{"formula": "cubic boron arsenide", "sg": "F4̄3m", "case": "shear strain of +2.25% between the [001] and [110] directions", "xc": "GW (G0W0 from PBE)", "computed band gap [eV]": 1.7, "experimental value": "unstrained BAs (cubic (zinc blende), F-43m): band gap 1.82 eV (single crystal, 300 K, UV-visible absorption)"}
{"formula": "D019 Ti₃Ga", "sg": "P6₃/mmc", "case": "ε_biax = -0.75% in the (0001) plane", "xc": "DFT (PBEsol)", "remark": "without LO-TO splitting", "highest zone-center phonon frequency [cm⁻¹]": 298}
{"formula": "Ti2GaB", "sg": "P63/mmc", "xc": "DFT (PBEsol)", "remark": "without LO-TO splitting", "highest zone-center phonon frequency [cm⁻¹]": 616}
{"formula": "La2CoTiS6", "sg": "P4/mmm", "xc": "DFT (PBEsol)", "volume [Å³ per atom]": 19}
{"formula": "ScInGa₂O₆", "sg": "R3", "case": "ε_biax = -1% in the (0001) plane", "xc": "DFT-LDA", "volume [Å³ per atom]": 10}
{"formula": "AgSbSe2", "sg": "R-3m", "xc": "DFT (PBEsol)", "density of states within about 0.2 eV of the Fermi level [states/eV per atom]": 0.153, "mean Fermi velocity [10⁵ m/s]": 5.045}
{"formula": "BaSrZrSnO₆", "sg": "F4̄3m", "xc": "rSCAN", "computed smallest direct gap [eV]": 5.350}
{"formula": "tungsten(VI) oxide (WO₃)", "sg": "Pm3̄m", "xc": "DFT (PBEsol)", "lowest optical phonon at the zone centre (negative if imaginary) [cm⁻¹]": -244.0}